Q: What does LDA give for Heusler TiNi$_{2}$Sn?
A: The cell volume per atom is 13.3 Å³/atom.
In experiments on TiNi2Sn (Fm-3m), the volume is 14.11 Å³/atom (diffraction).